## In1 Na1 O1 in P4/mmm, (110) in-plane biaxial strain of +0.75%
PET-MAD-S 1.6 (machine-learned potential) results
average volume per atom: 16.5 Å³ per atom

## Al1 Ga1 O3 in Cm, pressurized to 5 GPa
GGA-PBE results
average volume per atom: 10.0 Å³ per atom

## Ge1 Ir3 Ni1 Si3 in Pm
GGA-PBEsol results
average volume per atom: 14.0 Å³ per atom

## Al3PAs2 in I-4m2
GGA-PBEsol results
average volume per atom: 22.1 Å³ per atom

## O9 Sr3 Ti2 Zr1 in P4/mmm, (001) in-plane biaxial strain of +1.6%
MACE-MPA-0 (machine-learned potential) results
average volume per atom: 13.5 Å³ per atom

## Co1 Ni1 Si4 in P4/mmm
GGA-PBE results
average volume per atom: 13.1 Å³ per atom

## Co in Fm-3m
GGA-PBEsol results
average volume per atom: 10.5 Å³ per atom
expt.: volume = 11.13 Å³/atom (diffraction)

## Mo1 Si6 W2 in C222
GGA-PBE results
average volume per atom: 13.6 Å³ per atom

## KCrAs2S7 in C2
SevenNet-0 (machine-learned potential) results
average volume per atom: 26.9 Å³ per atom

## HfZr2TiO8 in Pm, +3.6% uniaxial strain along [100]
PET-MAD-S 1.6 (machine-learned potential) results
average volume per atom: 19.9 Å³ per atom

## N3 P1 Ti1 in Amm2
AM05 results
average volume per atom: 12.7 Å³ per atom

## O6 Pb1 Ru1 Sr2 in I4/m
r²SCAN results
average volume per atom: 13.7 Å³ per atom